| Compound | Symmetry | Case | Method | Result | measured |
|---|---|---|---|---|---|
| Al₄P₃As | P4̄m2, tetragonal | Ge-for-Al substitution (next to 2 As and 2 P), under +1.5% of biaxial strain in the (001) plane, 25% Ge | DFT (PBE) | lattice constant a 3.993 Å; lattice constant c 11.01 Å; mean distance from the doped site to its 4 nearest neighbours 2.456 Å; change in volume per atom 0.413 % | - |
| Al2SbAs | R3m | - | DFT (PBE) | lattice constant a 4.226 Å; lattice constant c 20.75 Å; density 3.890 g/cm³; mean distance to the nearest neighbour 2.541 Å; mean distance from Sb to its 4 nearest neighbours 2.646 Å | - |
| Ca2Be4As3P | P1 | Te substituting for As (site 2 of 3), 1 in 15 | r2SCAN meta-GGA | lattice constant a 3.858 Å; lattice constant b 6.685 Å; lattice constant c 7.770 Å; mean distance from the doped site to its 4 nearest neighbours 2.556 Å; change in volume per atom 1.150 % | - |
| Ga₃Al₂Sb₅ | I4̄m2, tetragonal | Bi-for-Sb substitution (next to 4 Al), 10% Bi | DFT (PBE) | lattice constant a 4.420 Å; lattice constant c 31.10 Å; mean distance from the doped site to its 4 nearest neighbours 2.754 Å; change in volume per atom 0.869 % | - |
| TiAl | P-6m2 | Zr substituting for Ti, 1 in 18 | DFT (PBEsol) | lattice constant a 2.855 Å; lattice constant c 4.638 Å; mean distance from the doped site to its 12 nearest neighbours 2.894 Å; change in volume per atom 0.983 % | - |
| HfZrS3Te | P3m1 | As substituting for S (site 3 of 3), 16.7% As | PBE+D3(BJ) | lattice constant a 3.642 Å; lattice constant c 11.94 Å; mean distance from the doped site to its 3 nearest neighbours 2.746 Å; change in volume per atom -1.891 % | - |
| Na₅ReO₆ | C2/m, monoclinic | - | DFT (PBE) | lattice constant a 5.746 Å; lattice constant b 9.841 Å; lattice constant c 5.669 Å; β of the conventional cell 110.9 ° | a = 5.688, c = 5.607 Å (on the paper's own axes) |
| face-centered cubic palladium | - | substitutional Pt dopant, 1 in 27 | DFT (PBE) | lattice constant a 3.944 Å; mean distance from the doped site to its 12 nearest neighbours 2.788 Å; change in volume per atom 0.062 % | - |